We ran r2SCAN+U on orthorhombic Ce2AcUO8 (space group Pmmm, #47) and found that its per-atom electron population of the occupied Ac(5f) states is 0.5, its mean energy of the filled actinium 5f states measured from the valence band edge is -2.61 eV, its per-atom electron population of the occupied U(6d) states is 1.5, its mean energy of the filled uranium 6d states measured from the valence band edge is -4.30 eV, its per-atom electron population of the occupied U(5f) states is 2.5 and its mean energy of the filled uranium 5f states measured from the valence band edge is -1.89 eV. When monoclinic GeTaTe6 (space group C2/m, #12) is calculated with r2SCAN+rVV10, the Ta NQCC (absolute value) is 1134 MHz and the highest-frequency Ta NQR line is 237 MHz. We ran r2SCAN meta-GGA on trigonal SrMgZn2In2 (space group P-3m1, #164) and found that its formation enthalpy is -0.30 eV atom⁻¹. When tetragonal LaAgAl5 (space group P4/mmm, #123) is calculated with r2SCAN meta-GGA, the optical absorption per unit volume of a small spherical particle in water between 400 and 700 nm is 12 μm²/μm³ and the optical absorption per unit volume of a small spherical particle in water between 700 and 1350 nm is 4.7 μm²/μm³. When monoclinic BaCeMoN4 (space group P21/m, #11) is calculated with r2SCAN meta-GGA, the mh* along b is 1.0 m0 and the hole effective mass at 3 degrees from the crystallographic a direction is 4.4 m0. We ran r2SCAN meta-GGA on monoclinic CsAlH5As3O12 (space group Cc, #9) and found that its average Bader volume per Cs atom is 36.5 Å³, its average Bader volume per Al atom is 3.2 Å³, its average Bader volume per H atom is 1.7 Å³, its average Bader volume per As atom is 7.4 Å³ and its average Bader volume per O atom is 15.7 Å³. When monoclinic HgFeO3 (space group P21/m, #11) is calculated with r2SCAN+U+rVV10, the average Hg Bader charge is 1.21 e, the average Fe Bader charge is 1.89 e and the average O Bader charge is -1.03 e. When monoclinic TlCuPuBr6 (space group C2/c, #15) is calculated with r2SCAN+U+rVV10, the formation enthalpy is -1.18 eV atom⁻¹. We ran r2SCAN+U on NiCoCm2O6 (space group R-3) and found that its M_tot is 3 μB per formula unit and its magnetisation μ0M is 0.32 T. We ran r2SCAN meta-GGA on HfZr3CN3 (space group Pm-3m) and found that its DOS at the Fermi level is 0.29 per eV per atom. We ran r2SCAN meta-GGA on orthorhombic Ta5Zn (space group Cmmm, #65) and found that its (ρλ)_max (worst transport axis) is 14.6 ×10⁻¹⁶ Ω m². When orthorhombic ScCoSi2 (space group Cmcm, #63) is calculated with r2SCAN meta-GGA, the Sc 3d contribution to N(EF) in states per eV per Sc atom is 0.38, the Co 3d contribution to N(EF) in states per eV per Co atom is 0.26 and the Si 3p contribution to N(EF) in states per eV per Si atom is 0.093. We ran r2SCAN meta-GGA on Bi2MgMnS4Cl2 (space group C2/m) and found that its energy above hull (E_hull) is 4 meV atom⁻¹, its crystal binding energy relative to isolated atoms is 3.47 eV atom⁻¹, its D_calc is 5.06 g/cm^3 and its formation energy E_f calculated with spin–orbit coupling (SOC) is -1.022 eV atom⁻¹. We ran r2SCAN+rVV10 on monoclinic C10H10Na2O8S2 (space group P21/c, #14) and found that its mh* along b is 1.6 m0. When rhombohedral BaPd2Au (space group R-3m, #166) is calculated with r2SCAN meta-GGA, the plasma frequency ωp is 5.22 eV, the √⟨v_F²⟩ is 9.17 ×10⁵ m/s, the resistivity–mean free path product (ρλ) is 16.6 ×10⁻¹⁶ Ω m², the lowest Drude plasma frequency is 2.53 eV, the max. plasma freq. is 6.14 eV and the ρλ product along the best axis is 12.2 ×10⁻¹⁶ Ω m². We ran r2SCAN meta-GGA on orthorhombic NdPdCd2 (space group Cmcm, #63) and found that its volume per atom is 22.5 Å3/atom. When tetragonal lanthanum aluminum germanide (LaAlGe) (space group I41md, #109) is calculated with r2SCAN meta-GGA, the optical absorption per unit volume of a small spherical particle in water between 400 and 700 nm is 14 μm²/μm³ and the optical absorption per unit volume of a small spherical particle in water between 700 and 1350 nm is 5.6 μm²/μm³. We ran r2SCAN meta-GGA on monoclinic Sc4Pd3Zn2 (space group C2/m, #12) and found that its width of the photon-energy range with hyperbolic dispersion is 0.00 eV and its mean interband ε″ (800–2500 nm) is 31. When tetragonal LaAgSbF (space group P4/nmm, #129) is calculated with HSE06 hybrid DFT, the calculated minimum direct band gap is 0.26 eV and the calculated band gap including spin-orbit coupling is 0.00 eV. When G-phase Sc6Co16Si7 is calculated with r2SCAN meta-GGA, the formation enthalpy is -0.54 eV atom⁻¹. When monoclinic C15H14INO (space group P21, #4) is calculated with r2SCAN+rVV10, the zz component of the O electric-field-gradient tensor in its principal axis system is 17.5 ×10²¹ V/m², the asymmetry parameter η of the O EFG tensor is 0.73, the O NQCC (absolute value) is 10.8 MHz, the highest-frequency O NQR line is 3.00 MHz, the zz component of the N electric-field-gradient tensor in its principal axis system is -8.42 ×10²¹ V/m² and the asymmetry parameter η of the N EFG tensor is 0.05. We ran r2SCAN meta-GGA on hexagonal Ba2YZn6 (space group P6/mmm, #191) and found that its average Ba Bader charge is 1.13 e, its average Y Bader charge is 1.62 e and its average Zn Bader charge is -0.65 e. We ran r2SCAN meta-GGA on orthorhombic MnPd2Cu3 (space group Fddd, #70) and found that its maximum integrated spin magnetization within an atomic sphere is 4.03 Bohr magnetons. When triclinic C14H13AgF6N5P (space group P-1, #2) is calculated with r2SCAN+rVV10, the second-order elastic constant C45 is 2.2 GPa, the second-order elastic constant C46 is 1.2 GPa and the second-order elastic constant C56 is 2.5 GPa. We ran r2SCAN meta-GGA on Zr2Ni4GaAl (space group P-3m1) and found that its Ga NQCC (absolute value) is 44.7 MHz, its highest-frequency Ga NQR line is 22.4 MHz, its zz component of the Al electric-field-gradient tensor in its principal axis system is 3.87 ×10²¹ V/m², its asymmetry parameter η of the Al EFG tensor is 0.00, its Al NQCC (absolute value) is 13.7 MHz and its highest-frequency Al NQR line is 4.12 MHz. We ran r2SCAN+rVV10 on monoclinic KCrP2Se2S5 (space group C2, #5) and found that its average Bader volume per K atom is 22.9 Å³, its average Bader volume per Cr atom is 10.2 Å³, its average Bader volume per P atom is 11.4 Å³, its average Bader volume per Se atom is 32.6 Å³ and its average Bader volume per S atom is 28.3 Å³. When tetragonal CaPdAlSi2 (space group I-4m2, #119) is calculated with r2SCAN meta-GGA, the zz component of the Ca electric-field-gradient tensor in its principal axis system is 0.24 ×10²¹ V/m², the asymmetry parameter η of the Ca EFG tensor is 0.00, the Ca NQCC (absolute value) is 0.237 MHz, the highest-frequency Ca NQR line is 0.051 MHz, the zz component of the Pd electric-field-gradient tensor in its principal axis system is -3.53 ×10²¹ V/m² and the asymmetry parameter η of the Pd EFG tensor is 0.00. We ran HSE06 hybrid DFT on tetragonal molybdic oxide (MoO3) (space group P4/nmm, #129) and found that its calculated electronic band gap is 0.82 eV. Experiment gives MoO3 (orthorhombic alpha-MoO3, Pnma) a band gap of 3.2 eV. When Mg2TiRh4Ge (space group P4/mmm) is calculated with r2SCAN meta-GGA, the Ti 3d contribution to N(EF) in states per eV per Ti atom is 0.51, the Rh 4d contribution to N(EF) in states per eV per Rh atom is 0.27, the Ge 4s contribution to N(EF) in states per eV per Ge atom is 0.014 and the Ge 4p contribution to N(EF) in states per eV per Ge atom is 0.19. When tetragonal PdPtSn4 (space group P4/mmm, #123) is calculated with r2SCAN meta-GGA, the formation enthalpy is -0.39 eV atom⁻¹. When the 99Ru Mössbauer spectrum of La2Y3Ru2 (space group C2/m) is calculated with r2SCAN meta-GGA, the δ(Ru) relative to metallic Ru is 0.17 mm/s, the eQV_zz(Ru) is -0.63 mm/s, the zz component of the Ru electric-field-gradient tensor in its principal axis system is -8.20 ×10²¹ V/m² and the asymmetry parameter η of the Ru EFG tensor is 0.26. We ran r2SCAN meta-GGA on orthorhombic VFeRuIr (space group Pmmm, #47) and found that its density of states at the Fermi level with spin-orbit coupling is 0.67 per eV per atom and its atomization energy per atom with SOC is 5.70 eV atom⁻¹.